Task: estimate the HSE06@PBE result for monoclinic lithium metathiogermanate (space group Cc, No. 9).
Answer: calculated smallest direct gap 3.425 eV

Q: What does AM05 give for hexagonal ordered ZnS0.5Te0.5 (space group P63mc, No. 186)?
A: The calculated smallest direct gap is 0.319 eV.

Q: What does HSE03 give for a sheet of WSe2 (-0.5% biaxial strain in its plane)?
A: The calculated smallest direct gap is 1.908 eV.

Q: What does rVV10 give for tetragonal MgSnS2 (space group P4/nmm, No. 129) (at 6 GPa)?
A: The calculated smallest direct gap is 0.962 eV.

Q: What does WC give for trigonal HgCd2S2Se (space group P3m1, No. 156) (-2.4% biaxial strain in the (0001) plane) (remark: doubtful: the gap is so narrow that the bands may be crossed or inverted)?
A: The calculated smallest direct gap is 0.056 eV.

Q: What does r2SCAN meta-GGA give for monoclinic ordered Sn0.75Ge0.25Se2 (space group P2/m, No. 10) (+2% uniaxial strain along [100]) (remark: doubtful)?
A: The calculated smallest direct gap is 0.527 eV.

Task: estimate the DFT-LDA result for trigonal ordered In0.25Ga0.75S (space group P3m1, No. 156) (+1.5% uniaxial strain along [1-100]).
Answer: calculated smallest direct gap 1.090 eV

Task: estimate the HSE06 hybrid DFT result for monoclinic soda ash (space group C2/m, No. 12).
Answer: calculated smallest direct gap 5.967 eV

Task: estimate the DFT (PBE) result for tetragonal BVO4 (space group I-4, No. 82).
Answer: calculated smallest direct gap 2.941 eV

Q: What does HSE06 hybrid DFT give for trigonal ordered Cd0.5Zn0.5Te (space group P3m1, No. 156) (+3% biaxial strain in the (0001) plane, other dimensions held)?
A: The calculated smallest direct gap is 1.540 eV.

Q: What does WC give for rhombohedral ZnSiS3 (space group R3c, No. 161)?
A: The calculated smallest direct gap is 0.672 eV.

Task: estimate the DFT-LDA result for tetragonal Pb2AlNbO6 (space group P4/mmm, No. 123) (on the lattice of Pb2RuNbO6).
Answer: calculated smallest direct gap 1.052 eV

Task: estimate the mBJ result for orthorhombic In3PAs2 (space group Cmc21, No. 36).
Answer: calculated smallest direct gap 0.928 eV
As measured, In3PAs2 (alloy, F-43m) has a band gap of 0.7 eV (0 K, transmission edge and photoluminescence).

Task: estimate the GW (G₀W₀@PBEsol) result for trigonal BAl3N4 (space group P3m1, No. 156).
Answer: calculated smallest direct gap 5.692 eV

Task: estimate the DFT (PBEsol) result for cubic Rb3Bi (space group Fm-3m) (-0.8% uniaxial strain along [110]) (remark: doubtful: the gap is so narrow that the bands may be crossed or inverted).
Answer: calculated smallest direct gap 0.230 eV

Task: estimate the WC result for cubic lanthanum gallate (at 4 GPa).
Answer: calculated smallest direct gap 3.597 eV
In the lab, LaGaO3 (Pnma) at ambient pressure shows a band gap of 4.4 eV.

Task: estimate the r2SCAN meta-GGA result for InAl2P3 (space group Cm).
Answer: calculated smallest direct gap 2.201 eV

Task: estimate the GLLB-SC result for tetragonal ordered Ge0.5Si2.5N4 (space group I-4, No. 82).
Answer: calculated smallest direct gap 6.189 eV

Q: What does PBE+D3(BJ) give for SnCdO2 (space group P4mm) (at 6 GPa)?
A: The calculated smallest direct gap is 0.982 eV.

Q: What does DFT (PBEsol) give for trigonal ordered Ga0.5Al0.5As (space group P3m1, No. 156) (+3% biaxial strain in the (0001) plane)?
A: The calculated smallest direct gap is 0.371 eV.

Q: What does HSE06@PBE give for θ-Al2O3 (space group C2/m)?
A: The calculated smallest direct gap is 6.621 eV.
Experimentally, Al2O3 (sapphire, R-3c) has a band gap of 9.0 eV.

Task: estimate the PBE+D3(BJ) result for monoclinic ordered Sn0.5Si0.5O2 (space group P2, No. 3) (+2.4% biaxial strain in the (010) plane).
Answer: calculated smallest direct gap 2.150 eV

Task: estimate the HSE06 hybrid DFT result for K2LuCuI6 (space group Fm-3m).
Answer: calculated smallest direct gap 3.088 eV

Task: estimate the GLLB-SC result for cubic rubidium chloride (space group Pm-3m, No. 221).
Answer: calculated smallest direct gap 9.518 eV
Experimentally, RbCl (Fm-3m) has a band gap of 8.3 eV.

Task: estimate the TPSS result for β-silicon carbide.
Answer: calculated smallest direct gap 4.491 eV
When it is measured, the smallest direct gap is 6.0 eV (cubic, 300 K).

Q: What does DFT (PBE) give for ordered chalcopyrite zinc tin phosphide?
A: The calculated smallest direct gap is 0.694 eV.
As measured, it has a band gap of 1.45 eV (chalcopyrite).

Q: What does rSCAN give for rhombohedral InGa2Al2N5 (space group R3m, No. 160) (-2.4% biaxial strain in the (11-20) plane, other dimensions held)?
A: The calculated smallest direct gap is 1.484 eV.

Task: estimate the HSE06 hybrid DFT result for wurtzite InN (space group P63mc).
Answer: calculated smallest direct gap 0.562 eV
Experimentally, it has a band gap of 0.7 eV (photoluminescence).

Task: estimate the DFT (PBE) result for cubic barium titanium oxide (space group Pm-3m, No. 221) (on the lattice of BaSnO3).
Answer: calculated smallest direct gap 1.797 eV
As measured, unstrained BaTiO3 (Pm-3m) has a band gap of 3.41 eV (thermal gap from high-temperature equilibrium conductivity (above 600 C), conductivity minimum vs PO2).

Task: estimate the DFT-LDA result for orthorhombic ordered AgCl0.5Br0.5 (space group Amm2, No. 38).
Answer: calculated smallest direct gap 1.266 eV

Task: estimate the HSE06 hybrid DFT result for Ge2SbBiS5 (space group P3m1).
Answer: calculated smallest direct gap 0.857 eV

Q: What does HSE06+D3(BJ) give for rock-salt NaF (space group Fm-3m)?
A: The calculated smallest direct gap is 8.259 eV.
When it is measured, the band gap is 11.5 eV.